First-principles data

Compound	Space group	System	experiment	Theory	Remark	Result
WSnS2Te2(110) slab	Imm2, #44	16.1 Å film	-	revPBE	-	E_vac − E_F 4.67 eV
SnGeO4(110) slab	I41md, #109	6.9 Å film	-	PBE	-	computed energy gap 1.72 eV
AuCd-type MoPt	-	-	-	PBEsol	doubtful: the average over energy may be far from the value at the Fermi level itself, and can even change the other way	average DOS within approximately ±0.4 eV of the Fermi level 0.675 states/eV per atom
Cd2HfSnO6	Cm	-	-	PBEsol	-	formation energy referenced to the C2/m phases of CdSnO3 and CdHfO3 7.133 meV atom⁻¹
ScAl5N6	C2/m, #12	-	-	r2SCAN	-	mean atomic volume 8.8 Å^3/atom
Mg2Sn	-	(111) film, about 12 Å thick, with Ca for the outermost Mg	-	PBE	-	electron affinity 1.89 eV
ScNbInC(10-10) slab	P63mc, #186	11.3 Å film	-	PBE	-	computed energy gap 0.00 eV
CoCuInSb	Pmn21, #31	Hg dopant on an In site (Hg_In), 1 in 8	-	r2SCAN	-	average DOS within approximately ±0.4 eV of the Fermi level 0.560 states/eV per atom
WSSe	P-6m2	Bi substituting for W (next to 6 S), 1 in 8	WSSe (P3m1): optical gap 1.84 eV (film, 1 layer, photoluminescence band centre)	PBE+D3(BJ)	-	computed largest gap near E_F 0.475 eV; computed HOMO-LUMO energy gap ΔE_HL 0.000 eV
monoclinic gallium sesquisulfide(010) slab	-	9.6 Å film	-	HSE06@PBE	-	electron affinity 3.93 eV
NiPd	-	film with its surfaces parallel to the (110) planes, about 8 Å thick ({100} on the underlying cubic axes), with Au for the outermost Ni	-	r2SCAN	-	total magnetic moment per atom 0.38 μ_B/atom
YScTaNbO8	P2, #3	-	-	SevenNet-0+D3(BJ) (machine-learned potential)	-	Voigt–Reuss–Hill shear modulus 46.24 GPa; VRH-averaged elastic modulus E 123.2 GPa; max. Γ phonon freq. (computed cell) 790.9 cm⁻¹; formation energy referenced to the P2 phases of YScTa2O8 and YScNb2O8 0.659 meV atom⁻¹; Hill-averaged Poisson ratio 0.332; aggregate compressional wave velocity V_P 5.532 km/s